Calculations on Zr$_3$GeO$_8$ in R$\bar{3}$m, No. 166 with rigid-ion Morse (force field) yield an elastic constant C44 of 233.9 GPa, a Poisson's ratio (Hill average) of 0.307, a longitudinal speed of sound in a polycrystal of 8.651 km/s, a transverse speed of sound in a polycrystal of 4.564 km/s and an elastic Debye temperature of 692.8 K.
With PET-OMAD-S (machine-learned potential), we obtain for WTa$_3$S$_8$ in Cmmm, No. 65 a bulk modulus of 125 GPa.
Calculations on MgZnO2 in R-3m (-3% biaxial strain in the (0001) plane) with vdW-DF-cx yield a calculated smallest direct gap of 3.154 eV. When MgZnO2 (alloy, P63mc) is measured, the band gap is 4.5 eV (film).
With GGA-PBE, we obtain for VGaO$_4$ in Cmmm, No. 65 an energy of formation of -2.01 eV per atom.
With GGA-PBE, we obtain for Ga$_2$InBP$_4$ in P3m1, No. 156 a volume of 20.0 Å³ per atom.
With GGA-PBE, we obtain for NiSi in P6$_3$/mmc, No. 194 (starting model isostructural with NiAs) an energy of formation of -0.40 eV per atom. Measurements on NiSi (Pnma) find a formation enthalpy of -89.9 kJ/mol, or -0.466 eV/atom (298 K).
With GGA-PBE, we obtain for LaSbTe in P4/nmm, No. 129 (biaxially strained by -0.8% in the (110) plane) (remark: doubtful) a density of states within about 0.2 eV of the Fermi level of 0.226 states/eV per atom.
Calculations on cubic TiPbO$_3$ with WC yield an energy of formation of -2.37 eV per atom. In experiments on TiPbO3 (distorted CaTiO3 type, P4mm), the formation enthalpy is -286.5 kcal/mol, or -2.485 eV/atom (298 K).
Calculations on a two-dimensional structure of SnI$_2$ with HSE06@PBE yield an ionization potential of 6.15 eV.
With GGA-PBEsol, we obtain for TiZrPb$_2$O$_6$ in P4/mmm, No. 123 (under 5 GPa pressure) a lattice constant a of 4.012 Å, a lattice constant c of 7.951 Å, a density of 8.427 g/cm³, a mean distance to the nearest neighbour of 2.123 Å, a shortest distance from Ti to its first shell of neighbours of 1.896 Å and a longest distance from Ti to its first shell of neighbours of 2.006 Å.
Calculations on α-Zr in P63/mmc with GGA-PBEsol yield a density of states within about 0.2 eV of the Fermi level of 1.013 states/eV per atom, a Drude plasma energy (mean over directions) of 4.143 eV, a Drude plasma energy (in the basal plane) of 3.956 eV, a Drude plasma energy (along c) of 4.494 eV, a resistivity times mean free path, ρλ (mean over directions) of 12.49 10⁻¹⁶ Ω m² and a resistivity times mean free path, ρλ (in the basal plane) of 14.99 10⁻¹⁶ Ω m².
Calculations on Cr$_2$Rb$_2$Cs$_4$O$_7$ in P2$_1$/c, No. 14 with PBE+U yield a largest spin moment on one atom of 1.950 μB.
Calculations on B2AsSb in P3m1 (-1.6% biaxial strain in the (0001) plane) with GW (G₀W₀@PBEsol) yield a calculated smallest direct gap of 1.996 eV.
Calculations on Sc$_5$InN$_6$ in R32, No. 155 with GGA-PBE yield a volume of 13.8 Å³ per atom.
Calculations on Cu3Au-type Rh$_3$Hf with rev-vdW-DF2 yield a density of states within about 0.2 eV of the Fermi level of 0.903 states/eV per atom and a mean Fermi velocity of 4.214 10⁵ m/s.
Calculations on GeSi$_5$N$_8$ in Pm, No. 6 (biaxially strained by +0.8% in the (001) plane) with GFN1-xTB (tight binding) yield a volume of 11.7 Å³ per atom.
Calculations on a two-dimensional structure of WNbO$_4$ with r²SCAN (remark: doubtful: it includes the strain energy of another functional's geometry) yield an energy of formation of -2.24 eV per atom.
Calculations on Al3P2As in P3m1 with GGA-PBE yield a lowest optical phonon at the zone centre (negative if imaginary) of 53.80 cm⁻¹ and a mean electronic relative permittivity of 8.588.
Calculations on ZnCaO$_2$ in R3m, No. 160 with HSE06@PBE yield a calculated smallest direct gap of 3.277 eV.
Calculations on Sn$_4$SeS$_3$ in Pm$\bar{3}$m, No. 221 (constrained to the Pb$_4$SeS$_3$ lattice) with GGA-PBEsol yield a mean distance to the nearest neighbour of 2.975 Å and a mean distance from the Sn site to its 6 nearest neighbours of 2.975 Å.
With LDA, we obtain for Pb$_2$Na$_2$Cl$_3$I$_3$ in P$\bar{4}$m2, No. 115 (under 1 GPa pressure) a hole mass (harmonic mean over directions) of 0.464 m_e.
With GGA-PBE, we obtain for marcasite-type CoAs$_2$ a volume of 15.8 Å³ per atom. Experiment gives CoAs2 (P21/c) a volume of 15.42 Å³/atom (diffraction).
With GGA-PBEsol, we obtain for Ca2TiTaO6 in P4/mmm (on the lattice of Sr2TiTaO6) a density of states within about 0.2 eV of the Fermi level of 0.213 states/eV per atom.
With MACE-MPA-0 (machine-learned potential), we obtain for TiGeSi in C2/c, No. 15 (+2% [001] uniaxial strain) a volume of 15.2 Å³ per atom.
Calculations on GaInN$_2$ in Cm, No. 8 (-1.6% [100] uniaxial strain) with GLLB-SC yield a mean electron mass of 0.09 electron masses.
Calculations on C15 Ni$_2$Ca in Fd$\bar{3}$m, No. 227 with PET-OMAD-S (machine-learned potential) yield a volume of 14.7 Å³ per atom.
With GFN1-xTB (tight binding), we obtain for BP in P6$_3$/mmc, No. 194 a volume of 15.8 Å³ per atom. Experiment gives BP (F-43m) a volume of 11.68 Å³/atom (diffraction).
With CHGNet 0.3.0 (machine-learned potential), we obtain for CoLaO$_3$ in Imma, No. 74 (biaxially strained by -3% in the (010) plane) an energy relative to the unstrained cell of 10.10 meV/atom and a mean in-plane stress, positive in tension of -4.544 GPa.
With AM05, we obtain for Mg3Cd3S4Se2 in Cm (+1.12% shear strain between [010] and [001]) (remark: doubtful) a mean electron mass of 0.26 electron masses.
Calculations on AlScLa$_2$O$_6$ in P4/mmm, No. 123 with LDA yield a lowest optical phonon at the zone centre (negative if imaginary) of -136.3 cm⁻¹.
Calculations on Cd4HgSSe4 in R3m (at 6 GPa) with PBEsol+D3(BJ) yield a calculated smallest direct gap of 0.168 eV.
Calculations on L10 PtMn with GGA-PBEsol (remark: not the ground state) yield a density of states within about 0.2 eV of the Fermi level of 0.577 states/eV per atom, a mean Fermi velocity of 4.972 10⁵ m/s, a spin polarisation near the Fermi level of -11.43 %, a largest spin moment on one atom of 3.731 μB, a Drude plasma energy (mean over directions) of 6.013 eV and a Drude plasma energy (in the basal plane) of 5.378 eV. In the lab, PtMn (P4/mmm) shows an ordered moment of 4.3 μB (for Mn, atomically ordered).